Compound, Space group, Functional, Remark, Result, measured
GaSb3Se6, Cmc21, r2SCAN+rVV10, elastically unstable, density 5.22 g/cm³, -
CdBiI, P21/m, r2SCAN+rVV10, -, "electrons per atom (filled shells, Bi 6s) 1.9; band centre from the valence band top (filled shells, Bi 6s) -10.29 eV; electrons per atom (filled shells, Bi 6p) 3.4; band centre from the valence band top (filled shells, Bi 6p) -1.83 eV; electrons per atom (filled shells, Cd 4d) 10; band centre from the valence band top (filled shells, Cd 4d) -8.88 eV", -
ZrIn2HgBr6, R3, r2SCAN+rVV10, -, field gradient Vzz (Zr) -0.30 ×10²¹ V/m²; field gradient's asymmetry (Zr) 0.00; quadrupole coupling size (Zr) 1.27 MHz; highest NQR line (Zr) 0.382 MHz, -
A15 Zr3Au, Pm-3n, r²SCAN, -, states at the Fermi level per eV per atom of its element (Zr 4d) 1.04; states at the Fermi level per eV per atom of its element (Au 5d) 0.11, -
Zn9Pt2Ba3, Immm, r²SCAN, -, interband ε2 (0.5 eV) 75; interband ε2 (0.75 eV) 39; interband ε2 (1 eV) 27; interband ε2 (1.25 eV) 20; interband ε2 (1.5 eV) 15; interband ε2 (2 eV) 12, -
Al5La10Br4, I4/mcm, r2SCAN+rVV10, -, interband ε2 (3 eV) 7.8; interband ε2 (5 eV) 4.7, -
WMo3, Cmcm, r²SCAN, -, elastic constant (C44) 171 GPa; elastic constant (C55) 117 GPa; elastic constant (C66) 119 GPa, -
CoBa3Sb2O9, P-3m1, r2SCAN+U shifted to the HSE06 gap, -, calculated onset above band gap 1.09 eV; onset of direct absorption at 10 per μm 4.17 eV; direct absorption at 589 nm 0.088 per μm; efficiency of an ideal solar cell 0.5 μm thick by direct absorption 8.5 %, -
Sn3NiLi2O8, R-3m, r2SCAN+U, -, calculated least direct gap 2.54 eV; calculated band gap with spin-orbit coupling 2.54 eV, -
Al4ZnSr3, Pmmn, r²SCAN, -, interband ε2 (0.5 eV) 13; interband ε2 (0.75 eV) 20; interband ε2 (1 eV) 21; interband ε2 (1.25 eV) 26; interband ε2 (1.5 eV) 25; interband ε2 (2 eV) 23, -
PdK2S2, Immm, r²SCAN, -, bulk modulus 38 GPa, -
PaY3Tl3S8, R-3m, HSE06, -, calculated band gap 1.93 eV, -
ZnLiNa2Cl5, Cmc21, r2SCAN shifted to the HSE06 gap, -, onset of direct absorption at 1 per μm 5.74 eV; calculated onset above band gap 0.10 eV; onset of direct absorption at 10 per μm 6.54 eV; direct absorption at 589 nm 0.00 per μm; efficiency of an ideal solar cell 0.5 μm thick by direct absorption 0.0 %, -
CaLa2Bi3, Immm, r2SCAN+rVV10, -, unscreened plasma energy of free electrons 2.70 eV; least unscreened plasma energy over polarisations 2.30 eV; lowest plasmon 12.32 eV; sunlight absorbed by an opaque piece 62 %; daylight through a 10 nm film 47 %; width of hyperbolic range 0.00 eV, -
Bi2PtSr6, P-62m, r2SCAN+rVV10, -, plasma frequency 1.22 eV; rms Fermi velocity 2.55 ×10⁵ m/s; resistivity times mean free path 94.9 ×10⁻¹⁶ Ω m²; lowest plasma frequency 0.58 eV; highest plasma frequency 1.95 eV; resistivity times mean free path along best axis 38.6 ×10⁻¹⁶ Ω m², -
TaScLa2O7, Imma, r²SCAN, -, shear modulus 89.8 GPa; Young's modulus 229 GPa; Poisson ratio 0.28; density 6.73 g/cm³; hydrostatic bulk modulus 170 GPa; universal anisotropy index 0.04, -
AlNi6Ta, P63/mmc, r²SCAN, -, plasma frequency 2.04 eV; rms Fermi velocity 3.38 ×10⁵ m/s; resistivity times mean free path 43.5 ×10⁻¹⁶ Ω m²; lowest plasma frequency 1.98 eV; highest plasma frequency 2.16 eV; resistivity times mean free path along best axis 34.1 ×10⁻¹⁶ Ω m², -
Ba3SrBi2O9, P-3m1, r²SCAN, -, elastic constant (C11) 176 GPa; elastic constant (C12) 65.3 GPa; elastic constant (C13) 70.6 GPa; elastic constant (C33) 134 GPa; elastic constant (C44) 55.9 GPa; elastic constant (C14) -16.2 GPa, -
Sr2Rh4ZnSb3, P-4m2, r²SCAN, -, resistivity times mean free path along worst axis 23.4 ×10⁻¹⁶ Ω m², -
RuC4O4, Ibam, HSE06, -, calculated band gap 3.11 eV, -
Pt, I4/mmm, r²SCAN, -, volume 15.5 Å³/atom, Pt (Fm-3m): volume = 15.09 Å³/atom (diffraction)
NaCdSbS3, C2/c, r²SCAN, -, electron mass (at 15° from c) 0.43 m_e; electron mass (at 15° from the normal to the bc plane) 0.53 m_e; electron mass (along b) 0.57 m_e, -
GaHf3, Cmcm, r²SCAN, -, interband ε2 (3 eV) 11; interband ε2 (5 eV) 8.6, -
C49H26, P1, r2SCAN+rVV10, -, mean Bader charge (C) -0.02 e; mean Bader charge (H) 0.05 e, -
BaMn2Se3, Cmcm, r2SCAN+rVV10, -, volume 24.7 Å³/atom, -
SnZnSrSe4, Ama2, r2SCAN+rVV10, -, energy above hull 12 meV/atom; cohesive energy 3.65 eV/atom; density 4.99 g/cm³; formation energy with spin-orbit coupling -1.095 eV/atom, SnZnSrSe4 (orthorhombic): density = 5.009 g/cm³ (X-ray density)
MnCr3W2, R-3m, r²SCAN, -, formation energy 0.23 eV/atom, -
Sn2CuBa2F14, C2/c, r2SCAN+U, -, magnetisation 0.040 T, -
Sn2RhSc8, Immm, r²SCAN, -, site moments (Rh) -0.05 μB; site moments (Sn) -0.09 μB, -
Sn4Pd2Ce, Cmcm, r²SCAN, -, "electrons per atom (filled shells, Ce 5d) 2.2; band centre from the Fermi level (filled shells, Ce 5d) -2.20 eV; electrons per atom (filled shells, Ce 4f) 1.2; band centre from the Fermi level (filled shells, Ce 4f) -0.45 eV; electrons per atom (filled shells, Pd 4d) 9.3; band centre from the Fermi level (filled shells, Pd 4d) -3.60 eV", -
RuMnTaGe, F-43m, r²SCAN, -, formation energy -0.28 eV/atom, -
CuPt2Ba, R-3m, r²SCAN, -, absorption of a small sphere in water (400 to 700 nm) 20 μm²/μm³; absorption of a small sphere in water (700 to 1350 nm) 5.2 μm²/μm³, -